Computed values

We ran DFT-HSE06 on Zn substituting for Ta in Ta3Sn in Pm-3n (1 in 24) and found that its density of states within about 0.4 eV of the Fermi level is 0.610 states/eV per atom.
We ran PET-MAD-S 1.6 (machine-learned potential) on AgRa2ReO6 in Fm-3m and found that its volume is 15.8 Å³/atom.
We ran DFT-HSE06 on an AgTeSe4(110) slab in P2/c (4.0 Å thick film) and found that its work function is 5.20 eV.
We ran DFT-HSE06 on InGaAlP3 in Cc and found that its shortest distance between two atoms is 2.357 Å.
When an In-for-Ca substitution in MoCa6O8 in I4/mmm (site fraction 1/12) is calculated with DFT-PBEsol, the substitution energy is 4.26 eV.
We ran DFT-r2SCAN on ZnCu3Ba4 in Pmm2 (remark: doubtful: it relaxed to a cell whose proportions differ from the given one's by over 8%) and found that its density of states within about 0.4 eV of the Fermi level is 0.764 states/eV per atom.
We ran DFT-PBEsol on Lu3SmS8 in P1 and found that its calculated band gap is 0.00 eV.
We ran OFR2 on Pt2PuSi2 in P4/nmm (remark: not the ground state) and found that its calculated band gap is 0.00 eV.
We ran DFT-HSE06 on a Mn-for-Cr substitution in CrCaNaH6 in F-43m (site fraction 1/4) (remark: doubtful) and found that its calculated widest gap near the Fermi level is 2.326 eV.
When the (001) surface of FrAlPo2 in C2/c (12.3 Å film) is calculated with DFT-r2SCAN, the surface energy is 0.28 J/m2.
We ran HSEsol on SnGaZnSb3 in Imm2 and found that its density of states within about 0.4 eV of the Fermi level is 0.034 states/eV per atom.
We ran MN12-SX on an As-for-C substitution in Sc4C3 in I-43d (site fraction 1/12) and found that its calculated widest gap near the Fermi level is 0.885 eV and its calculated gap between filled and empty levels is 0.000 eV.
When a Ga-for-Zn substitution (site 2 of 2) in Ta2Zn3O8 in C2/c (site fraction 1/6) is calculated with DFT-r2SCAN, the calculated widest gap near the Fermi level is 3.931 eV and the calculated gap between filled and empty levels is 0.000 eV. When undoped Ta2Zn3O8 (C2/c) is measured, the band gap is 4.5 eV (powder, UV-Vis diffuse reflectance).
When a Li-for-Hf substitution (13-fold site) in Hf5Te4 in I4/m (site fraction 1/15) is calculated with DFT-r2SCAN, the density of states within about 0.4 eV of the Fermi level is 0.582 states/eV per atom.
When the (100) surface of Cu7Al3 in C2/m (19.2 Å film) is calculated with r²SCAN+D4, the density of states within about 0.2 eV of the Fermi level is 0.286 states/eV per atom.
We ran MACE-MPA-0 (machine-learned potential) on a Ge-for-C substitution in PbCsCO3F in P-6m2 (site fraction 1/6) (remark: doubtful: the cell's symmetry or starting geometry may have kept it from a lower structure) and found that its substitution energy is 1.86 eV.
When InGeGaTe3 in Fmm2 is calculated with BEEF-vdW, the density of states within about 0.4 eV of the Fermi level is 0.391 states/eV per atom.
When a Zn3Hg2SeTe4(11-20) slab in R3m (4.4 Å thick film) is calculated with HISS, the ionization energy is 6.06 eV.
We ran DFT-r2SCAN on an Ag-for-W substitution in hexagonal WO3 in P6/mmm (Ag doping level: 11.1%) and found that its lattice constant a is 7.384 Å, its lattice constant c is 3.801 Å, its mean distance from the doped site to its 6 nearest neighbours is 1.961 Å and its change in volume per atom is 0.102 %.
When a Bi-for-Sb substitution in AlInPSb in P3m1 (Bi doping level: 11.1%) is calculated with DFT-r2SCAN, the density of states within about 0.4 eV of the Fermi level is 0.070 states/eV per atom.
We ran DFT-HSE06 on a Sn3PdLa3Ge2(10-10) slab in P-62m (13.2 Å thick film) (remark: doubtful: it includes the strain energy of another functional's geometry) and found that its surface energy is 0.62 J/m2.
We ran DFT-PBEsol on the (001) surface of CaRu4Sn6 in I-42m (14.7 Å film) and found that its density of states within about 0.2 eV of the Fermi level is 0.746 states/eV per atom.
We ran DFT-PBEsol on TiV3N4 in Pm-3m and found that its energy of formation is -1.38 eV/atom.
We ran HLE16 on a NbTlOF4(100) slab in C2 (9.3 Å thick film) and found that its electron affinity is 6.15 eV.